| compound | symmetry | system | measured | functional | remark | result |
|---|---|---|---|---|---|---|
| TiNbAl6 | C2/m | -2% biaxial strain in the (100) plane | - | DFT-PBE | - | calculated band gap 0.0 eV |
| Cd2Mg3Se3Te2 | R3m, #160 | - | - | MACE-MPA-0 (machine-learned potential) | - | formation energy from the elements -0.9 eV atom⁻¹ |
| In2ScAlAs4 | P3m1, #156 | - | - | PET-OMat-S (machine-learned potential) | - | K0 53 GPa |
| VTaSi2 | Pmmm | at 20 GPa | - | DFT-r2SCAN | - | calculated band gap 0.0 eV |
| beta-MnO2 | P42/mnm | -1.2% biaxial strain in the (001) plane | - | MACE-MPA-0 (machine-learned potential) | - | E_strain 2.478 meV/atom; average in-plane stress (σxx + σyy)/2 (tensile > 0) -3.508 GPa |
| Bi2Sb2Se3Te3 | Pm, #6 | under biaxial strain of -1% in the (001) plane | - | PBEsol+D3 | - | calculated Eg^dir 0.177 eV |
| MoW2O9 | Cmmm | -1.5% uniaxial strain along [001] | - | DFT-r2SCAN | - | unit-cell parameter a 7.391 Å; unit cell dimension b 12.79 Å; c 3.738 Å; ρ 5.711 g/cc; average nearest-neighbour interatomic distance 1.885 Å; minimum first-shell coordination distance d_min of Mo 1.869 Å |
| elemental tin (Sn) | P4/nmm, #129 | +2% uniaxial strain parallel to [001] | unstrained Sn (I41/amd): volume = 27.06 Å³/atom (298 K, diffraction) | DFT (LDA) | doubtful: it relaxed to a cell whose proportions differ from the given one's by over 8% | mean atomic volume 28 Å³/atom |
| ScGe2SbTe5 | P3m1, #156 | under biaxial strain of +1% in the (0001) plane | - | DFT (LDA) | - | E_strain 1.516 meV/atom; average in-plane stress (σxx + σyy)/2 (tensile > 0) 0.881 GPa |
| WGeO4 | I-4m2, #119 | - | - | revTPSS | doubtful: it includes the strain energy of another functional's geometry | formation energy from the elements -1.6 eV atom⁻¹ |
| InGaN2 | P3m1 | P3m1 order with 25% unlike pairs | In0.5Ga0.5N (alloy, wurtzite, P63mc): band gap = 1.75 eV (film, 295 K, optical absorption) | PBEsol+D3(BJ) | - | calculated band gap 0.4 eV |
| Mg2ZnO3 | I4/mmm, #139 | - | - | DFT-PBEsol | - | softest optical mode frequency at q = 0 (negative if unstable) 159.7 cm-1; average high-frequency dielectric constant 3.841; isotropically averaged refractive index n(λ → ∞) 1.960; birefringence (ne − no) -0.028 |
| MnFeTe2 | - | nanosheet, uniaxially strained in-plane by -2%, normal to a shortest lattice vector | - | PW91 | - | density of states N(E) averaged over approximately EF ± 0.2 eV 0.599 states/eV per atom; spin polarization near the Fermi level 52.67 %; max. atomic spin moment ms 2.079 μB |
| AuSn | P63/mmc | on the lattice of PtSn | - | PW91 | without LO-TO splitting | maximum zone-center phonon frequency (no LO-TO splitting) 198 cm-1 |
| HgB2ZrO6 | R-3, #148 | - | - | MACE-MPA-0 (machine-learned potential) | - | softest optical mode frequency at q = 0 (negative if unstable) 86.99 cm-1 |
| Hg2CdSeTe2 | Imm2, #44 | - | - | DFT-PBE | - | mean atomic volume 35 Å³/atom |